Calculated properties

crystal & space group & system & functional & remark & result & measured \\
\hline
ordered VSe₀.₇₅S₀.₂₅ & P-6m2 & - & r²SCAN & - & shear modulus of elasticity 56 GPa; elastic modulus 139 GPa & - \\
O₆SrTa₂ & Pnma & - & HSE06 & - & net magnetization 0.00 μB per atom & - \\
Pd9Zn9Si2 & I4mm & - & r²SCAN & - & E_form -0.50 eV atom⁻¹ & - \\
CdCu₂S₄Si & Pc & (10-1) facet & r²SCAN & - & E_surf 0.51 J/m² & - \\
HfTa3Ni2 & Fmm2 & - & r²SCAN & - & root-mean-square Fermi speed ⟨v_F²⟩^(1/2) 2.69 10⁵ m/s; a-axis plasma frequency 3.69 eV; plasma frequency for light polarized along b 3.62 eV; ωp,c 3.22 eV & - \\
CoMnO₂ & Pna2₁ & - & r2SCAN+U & - & theoretical density 4.80 g/cc; formation energy with respect to competing phases 17 meV/atom & - \\
Be₂LaPt₃ & Cmmm & - & r²SCAN & - & incompressibility 152 GPa & - \\
Nd₈O₃₂SiV₇ & I222 & (120) facet, on: anion & r²SCAN & - & adsorption energy of atomic hydrogen on a surface anion -2.98 eV & - \\
Cs₅In₂₇Li₆Sc₃₆Te₇₄ & R3 & - & r2SCAN+rVV10 & - & E_form -1.07 eV atom⁻¹ & - \\
Br₂ClCsHg & P4/mmm & (101) facet & RPBE & relaxed again to a volume 15% larger than its try's & E_ads(H) from RPBE 1.03 eV; ΔE_OH* (RPBE) 2.44 eV; ΔE(*H) − ΔE(*OH) (GGA-RPBE) -1.42 eV & - \\
Ag₅Bi₄S₉ & I4/mmm & - & r2SCAN+rVV10 & - & E_form -0.26 eV atom⁻¹ & - \\
Al₄Pt₄Si₃Zn & R3m & - & revTPSS & - & E_form -0.61 eV atom⁻¹ & - \\
Ba₂O₇V₂ & C2/m & - & r2SCANh & - & calculated smallest direct gap 4.77 eV; calculated band gap in the presence of spin-orbit coupling 4.65 eV; theoretical density 4.04 g/cc; formation energy with respect to competing phases 64 meV/atom & Ba2O7V2 (P-1): band gap 3.09 eV (powder, UV-visible absorption edge) \\
ordered Zn₂In₀.₇₅Ga₁.₂₅O₅ & P1 & - & r²SCAN & - & V/N 11.6 Å3/atom & - \\
Br₂₃Ca₄GdTh₃Tl & Pm & - & r2SCAN+rVV10 & - & theoretical density 5.42 g/cc; formation energy with respect to competing phases 86 meV/atom; E_coh 4.09 eV atom⁻¹ & - \\
Hf₃O₁₅Zr₅ & P1 & - & r²SCAN & - & incompressibility 169 GPa & - \\
C14 Os₂Pr & - & (10-11) facet & r2SCAN+rVV10 & - & E_surf 2.15 J/m² & - \\
ordered CdTe₀.₇₅Se₀.₂₅ & P-43m & - & HSE06 & - & calculated bandgap 1.44 eV & - \\
CaHfLuN₃ & P3₁12 & - & r²SCAN & - & net magnetization 0.00 μB per atom & - \\
orthorhombic LaO₃Y & Pnma & ion: H, by: interstitial, directions: 1 & a learned potential (on structures that it relaxed and DFT didn't) & - & Em (H_i, lowest-barrier path, MLIP) 0.42 eV & - \\
Zr3Pt2CuIn2Sb & I-4m2 & - & r²SCAN & - & E_form -0.83 eV atom⁻¹ & - \\
BaNb₃Te₃ & P6₃/m & - & r2SCAN+rVV10 & - & theoretical density 6.86 g/cc; formation energy with respect to competing phases 38 meV/atom; E_coh 5.14 eV atom⁻¹; density of states at the Fermi energy 0.65 per eV per atom & - \\
CrO₆Sb₂ & P-3 & - & r2SCAN+U & - & E_form -1.76 eV atom⁻¹ & - \\
V5B6 & Cmmm & - & r²SCAN & - & electron mean free path–resistivity product λρ_0 11.9 10⁻¹⁶ Ω m²; best-axis resistivity scaling figure of merit ρ0 × λ 11.2 10⁻¹⁶ Ω m²; ρλ along the worst axis 12.4 10⁻¹⁶ Ω m²; transport spin polarisation Pt (negative for minority spin) 0.00 % & - \\